Calculated properties

GeBi3SbTe7 [P3m1] was studied in DFT (LDA), where its formation energy per atom equals -0.17 eV per atom.
Within PBE+D3(BJ), P [Cmce] (at 2 GPa) is found to have a volumetric change of -6.749 %.
ordered W0.5Mo0.5N [P3m1] was studied in DFT-r2SCAN (remark: doubtful: the average over energy may be far from the value at the Fermi level itself, and can even change the other way), where its electronic DOS in a window of about ±0.2 eV centered on the Fermi energy equals 0.641 states/eV per atom.
ordered Hf0.5Zr0.5N [P4/mmm] (+1.6% biaxial strain in the (001) plane, other dimensions held) was studied in DFT-PBEsol (remark: without LO-TO splitting), where its highest Γ-point phonon frequency equals 521 cm^-1.
Within DFT-PBEsol, Zr5CrN6 [Pmmm] is found to have a crystal density of 7.223 g/cm³, a mean nearest-neighbour distance of 2.218 Å, a lattice parameter a of 3.174 Å, a lattice parameter b of 4.521 Å, a unit-cell parameter c of 9.487 Å and an average Cr-site bond length (6 nearest neighbors) of 2.191 Å.
In experiments on RbBr (Fm-3m), the volume is 40.65 Å³/atom (diffraction). Within DFT-PBEsol, rock-salt RbBr is found to have a cell volume per atom of 40.1 Å³/atom.
SiO2 [P6_222] (+2% biaxial strain in the (0001) plane) was studied in DFT-PBE (remark: doubtful), where its hole conductivity effective mass (directional harmonic mean) equals 2.529 m0.
Experiment gives unstrained CdGa2Se4 (I-4) an electron mass of 0.14 m_e (single crystal, 13 K, analysis of measured exciton spectra). defect chalcopyrite CdGa2Se4 [I-4] (-3% biaxial strain in the (001) plane, other dimensions held) was studied in DFT-PBEsol, where its conduction-band effective mass equals 0.13 m0.